First-principles data

DFT (PBE) run on AgCuO₄ in No. 74, +1% uniaxial strain along [010] finished: maximum first-shell bond length around oxygen = 2.077 Å, average transverse strain = -0.208 %
AM05 run on Li₆LaYP₄ in No. 10 finished: theoretical bandgap = 0.3 eV
GFN1-xTB (tight binding) run on Ga₃AlN₄ in No. 156, -2.4% biaxial strain in the (10-10) plane finished: cell volume per atom = 12 Å³ per atom
r2SCAN meta-GGA run on BaCoS₂ in No. 129 finished: density of states N(E) averaged over approximately E_F ± 0.2 eV = 0.480 states/eV per atom, spin polarization P close to the Fermi level = -17.44 %, largest atomic spin magnetic moment = 1.486 μ_B [lab value: ordered moment 3 μB (for Co, roughly, by neutron diffraction, on a powder)]
rev-vdW-DF2 run on PtMoSe₃Te in No. 156 finished: density of states N(E) averaged over approximately E_F ± 0.2 eV = 0.576 states/eV per atom
PBE+D3(BJ) run on GaB₃N₂P₂ in No. 44, +1.6% biaxial strain in the (010) plane (remark: without LO-TO splitting) finished: highest Γ-point phonon frequency = 1159 1/cm
DFT-LDA run on InBN₂ in No. 187 (remark: without LO-TO splitting) finished: highest Γ-point phonon frequency = 937 1/cm
PBE0@PBE run on KBiZr₂O₆ in No. 25, +2.4% uniaxial strain along [010] finished: theoretical bandgap = 5.4 eV
DFT-LDA run on Ti2CO2 in I-4m2 finished: cell volume per atom = 12 Å³ per atom
r2SCAN meta-GGA run on InAl in No. 166 finished: wavenumber of the lowest-lying optical phonon at the Brillouin zone centre (negative if imaginary) = 52.13 1/cm
DFT (PBE) run on TaW in No. 65 finished: wavenumber of the lowest-lying optical phonon at the Brillouin zone centre (negative if imaginary) = 138.4 1/cm
MACE-MPA-0 (machine-learned potential) run on TiMo₂Al in No. 225 finished: E_form = 0.0 eV/atom
DFT (PBEsol) run on HfVO₄ in No. 18 finished: E_form = -3.0 eV/atom
rigid-ion Morse (force field) run on clinoenstatite-type MgGeO₃, +1.2% uniaxial strain along [001] finished: E_strain = -0.383 meV per atom, uniaxial stress (+ tensile, − compressive) = -1.747 GPa
DFT (PBE) run on VTiO₄ in No. 65 finished: theoretical density = 4.353 g/cc, average nearest-neighbor distance = 1.934 Å, cell length a = 6.513 Å, lattice parameter b = 6.573 Å, length of lattice vector c = 2.901 Å, mean distance between the vanadium site and the 6 closest atoms = 1.938 Å
DFT (PBEsol) run on FeB in Pnma, -2% biaxial strain in the (010) plane finished: cell volume per atom = 8 Å³ per atom [lab value: unstrained FeB (Pnma): volume 8.23 Å³/atom (300 K, diffraction)]